Calculated properties

Measurements on As1 Ba1 F1 Mg1 (P4/nmm) find a = 4.386, c = 9.592 Å (LaOAgS-type (1111) tetragonal, 293 K, powder XRD). We ran r2SCAN on As1 Ba1 F1 Mg1 in P4/nmm and found that its lattice constant a is 4.397 Å, its lattice constant c is 9.605 Å, its density is 4.569 g/cm³ and its mean distance to the nearest neighbour is 2.666 Å.
When lutetium orthoarsenate (LuAsO4) in P4/nbm is calculated with MACE-MPA-0 (machine-learned potential), the lowest optical phonon at the zone centre (negative if imaginary) is 99.08 cm⁻¹.